{"compound": "LaYH6O6", "space_group": "P-6", "system": "+1.2% biaxial strain in the (0001) plane", "method": "HSE06@PBE", "theoretical smallest direct gap [eV]": 5.475}
{"compound": "N₂SiZn", "space_group": "R3m", "system": "biaxially strained by -3% in the (0001) plane", "method": "GW (G0W0 from PBE)", "theoretical smallest direct gap [eV]": 2.005}
{"compound": "GeSi₂", "space_group": "Cm", "system": "under an applied pressure of 4 GPa", "method": "GGA-PBE", "theoretical smallest direct gap [eV]": 0.474}
{"compound": "Bi₂Se₃", "system": "two-dimensional crystal", "method": "revPBE", "theoretical smallest direct gap [eV]": 1.344}
{"compound": "F₃In", "space_group": "P-3m1", "system": "under an applied pressure of 12 GPa", "experiment": "F3In (R-3c) at ambient pressure: band gap = 8.2 eV", "method": "LDA", "theoretical smallest direct gap [eV]": 4.079}
{"compound": "Cl₂IK₃", "space_group": "P-6m2", "system": "under an applied pressure of 6 GPa", "method": "GW (G0W0 from LDA)", "theoretical smallest direct gap [eV]": 5.507}
{"compound": "ordered Ge₀.₂₅Si₀.₇₅", "space_group": "Cm", "method": "LDA", "theoretical smallest direct gap [eV]": 0.560}
{"compound": "Ge₃Se₃SnTe", "space_group": "Pm", "method": "GW (G0W0 from PBE)", "theoretical smallest direct gap [eV]": 0.772}
{"compound": "CuLiS", "space_group": "P6₃/mmc", "method": "GGA-PBEsol", "theoretical smallest direct gap [eV]": 0.709}
{"compound": "cubic Li₃Sb", "system": "biaxially strained by -2.4% in the (111) plane", "experiment": "Li3Sb (Fm-3m): smallest direct gap = 3.1 eV (film, optical)", "method": "B3LYP", "theoretical smallest direct gap [eV]": 3.649}
{"compound": "Ge₈S₂Se₅Te", "space_group": "Pm", "system": "under uniaxial strain of +1% in the [100] direction", "method": "HSE06@PBE", "theoretical smallest direct gap [eV]": 1.153}
{"compound": "AlGaIn₂O₆", "space_group": "R3", "system": "under uniaxial strain of +3% in the [0001] direction", "method": "HSE06@PBE", "theoretical smallest direct gap [eV]": 3.373}
{"compound": "GeMgO₇Si₂", "space_group": "C2", "method": "HSE06@PBE", "theoretical smallest direct gap [eV]": 5.691}
{"compound": "YSc2InN4", "space_group": "I-4m2", "system": "-2% uniaxial strain along [110]", "method": "GGA-PBE", "theoretical smallest direct gap [eV]": 0.678}
{"compound": "ordered Sc₀.₅In₀.₅N", "space_group": "R-3m", "system": "under uniaxial strain of -4.5% in the [0001] direction, other dimensions fixed", "method": "optB88-vdW", "theoretical smallest direct gap [eV]": 2.460}
{"compound": "ordered Mg₀.₇₅Cd₀.₂₅F₂", "space_group": "Cmmm", "method": "PBE0@PBE", "theoretical smallest direct gap [eV]": 8.279}
{"compound": "CuPt-type In₀.₅Ga₀.₅P", "experiment": "band gap = 1.8 eV (spontaneously ordered sample, approximate value)", "method": "LDA (VWN)", "theoretical smallest direct gap [eV]": 0.344}
{"compound": "Mg₂STe₂Zn", "space_group": "P3m1", "method": "HSE06@PBE", "theoretical smallest direct gap [eV]": 1.291}
{"compound": "AgBiO₂", "space_group": "P4mm", "method": "GGA-PBEsol", "remark": "doubtful: the gap is so narrow that the bands may be crossed or inverted", "theoretical smallest direct gap [eV]": 0.570}
{"compound": "MgO₆V₂", "space_group": "C2/m", "system": "under an applied pressure of 4 GPa", "method": "GGA-PBEsol", "theoretical smallest direct gap [eV]": 2.503}
{"compound": "Cl₆CoIr", "system": "two-dimensional crystal, +1.5% in-plane biaxial strain", "method": "HSE03", "theoretical smallest direct gap [eV]": 2.175}
{"compound": "AlVO4", "space_group": "I-4m2", "method": "PBE0", "theoretical smallest direct gap [eV]": 2.471}
{"compound": "Hf3SnO8", "space_group": "Amm2", "method": "PBEsol+U", "theoretical smallest direct gap [eV]": 2.969}
{"compound": "wurtzite InP", "experiment": "InP (P63mc): band gap = 1.42 eV (nanostructure, 300 K, photoluminescence)", "method": "GGA-PBEsol", "theoretical smallest direct gap [eV]": 0.634}